| compound | symmetry | case | measured | functional | remark | result |
|---|---|---|---|---|---|---|
| marcasite-type RuAs2 | Pnnm | at 16 GPa | - | r2SCAN | - | lowest zone-center optical phonon frequency (negative if imaginary) 141.4 cm-1 |
| Hf2Zr2CN2 | R3m | - | - | PW91 | - | electronic density of states near the Fermi level (within about 0.2 eV) 0.410 states/eV per atom |
| L10 iron palladium | P4/mmm, No. 123 | - | - | SevenNet-0 (machine-learned potential) | - | atomic volume 13.8 A^3/atom |
| Ga₂InN₃ | I4̄m2, No. 119 | - | - | PBEsol | without LO-TO splitting | maximum zone-center phonon frequency (no LO-TO splitting) 643 cm-1 |
| Al₉Cu₂Ni₂Ti₂ | P3m1, No. 156 | +3.38% [0001]/[112̄0] shear strain | - | r2SCAN | - | computed VBM–CBM gap 0.00 eV |
| GePS₃ | Pc, No. 7 | - | - | r2SCAN+rVV10 | - | atomic volume 22.8 A^3/atom |
| rock salt aluminum arsenide | Fm3̄m, No. 225 | - | AlAs (F-43m): volume = 22.67 Å³/atom (diffraction) | PBEsol | - | atomic volume 18.0 A^3/atom |
| ZnHgMgO₃ | Cm, No. 8 | under 8 GPa pressure | - | PBEsol | - | atomic volume 12.7 A^3/atom |
| ZrOTe | F-43m | - | - | HSE06@PBE | - | computed VBM–CBM gap 1.90 eV |
| ZnMg₂O₃ | P3̄m1, No. 164 | +2% [0001] uniaxial strain | - | PBE | - | static ε_r 16.6 |
| GeZrO4 | P21/c | - | - | rigid-ion Morse (force field) | - | Hill shear modulus 135.3 GPa; Young's modulus (Voigt–Reuss–Hill average) 346.7 GPa; energy relative to the P4̄m2 phase -409.9 meV per atom |
| ZrCr₃CN₃ | P3m1, No. 156 | - | - | PBE | - | computed VBM–CBM gap 0.00 eV |
| Mn₂ScInO₆ | P3̄m1, No. 164 | (0001) plane strained biaxially by -2.4% | - | PBEsol | - | atomic volume 10.9 A^3/atom |
| NaNiVF6 | P42nm | - | - | r2SCAN | - | magnetic moment 0.00 μB per atom |
| InCs₂SbBrCl₅ | I4mm, No. 107 | - | - | PW91 | - | conduction-band effective mass 0.24 m0 |
| HgSiNBi | P3m1, No. 156 | - | - | optB88-vdW | - | computed VBM–CBM gap 0.00 eV |
| 1T-HfSe2 | P-3m1 | - | - | PBE+D3(BJ) | - | Hill shear modulus 26.83 GPa; Young's modulus (Voigt–Reuss–Hill average) 64.52 GPa; elastic modulus C11 118.9 GPa; elastic modulus C12 22.84 GPa; elastic modulus C13 8.58 GPa |
| SnHfS₄ | C2/m, No. 12 | - | - | LDA | - | atomic volume 21.1 A^3/atom |
| InZr₂N₂ | I4/mmm, No. 139 | under 2 GPa pressure | - | PBEsol | without LO-TO splitting | maximum zone-center phonon frequency (no LO-TO splitting) 582 cm-1 |
| MoInCsS₄ | F4̄3m, No. 216 | - | - | r2SCAN | - | conduction-band effective mass 0.98 m0 |
| In2GeSiO7 | Cm | +0.75% uniaxial strain along [100] | - | PBEsol | - | conduction-band effective mass 0.29 m0 |
| β-gallium(II) sulfide | P6₃/mmc, No. 194 | (0001) plane strained biaxially by +3% | - | vdW-DF-C09 | - | strain energy 14.88 meV per atom; average in-plane normal stress (+ tensile, − compressive) 3.474 GPa |
| LuYCl₆ | C2, No. 5 | -0.5% [100] uniaxial strain | - | SCAN | - | computed VBM–CBM gap 5.19 eV |
| MnV₃P₄O₁₆ | Pm, No. 6 | - | - | PBE+U | - | cell length a 4.972 Å; b 5.916 Å; lattice constant c 10.09 Å; cell angle beta (conventional cell) 90.00 ° |